Simulation summary

With r²SCAN+D4, Reuss's bound, as under hydrostatic pressure, we obtain for α-quartz-type AsGaO$_{4}$ (#152) a K$_{0}$ of 38 GPa. With r²SCAN, Reuss's bound, as under hydrostatic pressure, we obtain for ReB4 (P63/mmc) a K$_{0}$ of 312 GPa. When C2MgNa2O6 (R-3) is measured, the bulk modulus is 71.1 GPa (single crystal, synchrotron single-crystal XRD in a diamond-anvil cell to 13.7 GPa). With DFT-PBEsol, we obtain for eitelite C$_{2}$MgNa$_{2}$O$_{6}$ a K$_{0}$ of 69 GPa. In the lab, Be (P63/mmc) shows a bulk modulus of 115.7 GPa (hexagonal, single crystal, 200 K, Reuss value from single-crystal elastic constants). Calculations on Be (P63/mmc) with r²SCAN+rVV10 yield a K$_{0}$ of 125 GPa.